Crystal, Space group, Case, Functional, Remark, Mean atomic volume [Å³ per atom], expt.
InO4W, P21/c, uniaxial strain ε = -3.6% along [100], r2SCAN, -, 11.9, -
BN, Fmm2, -2% biaxial strain in the (010) plane, rev-vdW-DF2, -, 8.6, unstrained BN (F-43m): volume = 5.91 Å³/atom (diffraction)
HfN2Zr3, Amm2, -, r2SCAN, -, 15.9, -
AlIrMo2Ru4, R-3m, -, MACE-MPA-0 (machine-learned potential), -, 14.6, -
AlCo2Ga2, P-3m1, -, rSCAN, -, 13.4, -
CaV2O5, Pmmn, -, PET-OMat-S (machine-learned potential), -, 13.2, -
O8Sr6Zr, Fm-3m, uniaxial strain ε = +1.5% along [111], r2SCAN, -, 17.5, -
CuGaZr, P-6m2, -, SevenNet-0 (machine-learned potential), doubtful: it relaxed to a cell whose proportions differ from the given one's by over 8%, 16.7, -